First-principles data

Cs2PdBi2 (space group Cmcm)
functional: DFT (r2SCAN)
volume: 42 Å³ per atom

rhombohedral V2O3, at a pressure of 3 GPa
functional: PET-OMat-S (machine-learned potential)
volume: 11 Å³ per atom
measured: V2O3 (R-3c) at ambient pressure: volume = 9.86 Å³/atom (diffraction)

Ga2SiSe (space group Pmm2)
functional: DFT (r2SCAN)
volume: 23 Å³ per atom

In3PbBi (space group P21/m)
functional: MS0
volume: 28 Å³ per atom

β-NaFeO2-type ZnGeN2, +1.5% [100] uniaxial strain
functional: SevenNet-l3i5+D3(BJ) (machine-learned potential)
volume: 12 Å³ per atom
measured: unstrained ZnGeN2 (Pna21): volume = 11.40 Å³/atom (diffraction)

pyrite-type PbO2, +4.5% [001] uniaxial strain
functional: DFT-PBEsol
volume: 13 Å³ per atom
measured: unstrained PbO2 (P42/mnm): volume = 13.87 Å³/atom (diffraction)

NbGe2 (space group I4/mmm)
functional: DFT-PBEsol
volume: 16 Å³ per atom

CoNi12Au3 (space group P4/mmm)
functional: EAM (force field)
volume: 12 Å³ per atom

HgAsN (space group P3m1)
functional: DFT (LDA)
volume: 16 Å³ per atom

Sr3Mg2Ag2Bi4 (space group P-3m1)
functional: DFT (r2SCAN)
volume: 31 Å³ per atom

HfNbF6 (space group I4/mmm)
functional: MACE-MPA-0 (machine-learned potential)
volume: 19 Å³ per atom

C6Al2Cl10N2S4 (space group P-1), at a pressure of 2 GPa
functional: PET-OMAD-S+D3(BJ) (machine-learned potential)
volume: 18 Å³ per atom
measured: C6Al2Cl10N2S4 (P-1) at ambient pressure: volume = 22.63 Å³/atom (293 K, diffraction)

TaNbC2 (space group P-6m2), at a pressure of 20 GPa
functional: DFT (r2SCAN)
volume: 11 Å³ per atom

Ge2STe (space group R3m), (0001) plane strained biaxially by +1.5%
functional: optB86b-vdW
volume: 24 Å³ per atom

C6H8P2O4 (space group P21/c)
functional: vdW-DF3-opt2
volume: 11 Å³ per atom

GdSb2O4Cl (space group P4/mmm)
functional: DFT (r2SCAN)
volume: 16 Å³ per atom

Fr2HfH6 (space group P-3m1)
functional: DFT-PBEsol
volume: 19 Å³ per atom

stannite-type Cu2ZnGeSe4, +1% [110] uniaxial strain
functional: DFT (r2SCAN)
volume: 22 Å³ per atom
measured: unstrained Cu2ZnGeSe4 (I-42m): volume = 21.73 Å³/atom (diffraction)

ZrNb2Mn (space group P4/mmm), +4.5% [110] uniaxial strain
functional: DFT-PBEsol
volume: 17 Å³ per atom

NbRu5CoAl5 (space group I-4m2), at a pressure of 9 GPa
functional: HSE12s
volume: 13 Å³ per atom

RbCuMgS2 (space group Cmme)
functional: PET-OMAD-S (machine-learned potential)
volume: 24 Å³ per atom

W3Si2 (space group P4/mbm), (001) plane strained biaxially by -1%
functional: HISS+SOC
volume: 14 Å³ per atom

Y2MnCu4As3 (space group P-4m2)
functional: SevenNet-l3i5 (machine-learned potential)
volume: 17 Å³ per atom

Zr2Pt6B (space group Fm-3m)
functional: DFT (r2SCAN)
volume: 16 Å³ per atom

Ti2WCr2Mo (space group C2/m)
functional: MACE-MPA-0 (machine-learned potential)
volume: 15 Å³ per atom

YFe2GeP (space group I4mm), +1.2% [110] uniaxial strain
functional: DFT-PBEsol
volume: 14 Å³ per atom

NaSnAs (space group P63mc)
functional: DFT (r2SCAN)
volume: 27 Å³ per atom

CSe2 (space group P42/mnm)
functional: MACE-MPA-0+D3(BJ) (machine-learned potential)
volume: 29 Å³ per atom

NbCo4Al3 (space group P4/mmm)
functional: MACE-MPA-0 (machine-learned potential)
volume: 12 Å³ per atom

LiTiPb2O6 (space group R3), +1.5% [1-100] uniaxial strain
functional: DFT-PBEsol
volume: 13 Å³ per atom

Rb2Sc2Bi2S (space group I4/mmm)
functional: DFT (r2SCAN)
volume: 33 Å³ per atom

SrIn2O4 (space group I4/mmm)
functional: rev-vdW-DF2
volume: 14 Å³ per atom
measured: SrIn2O4 (Pnma): volume = 13.10 Å³/atom (diffraction)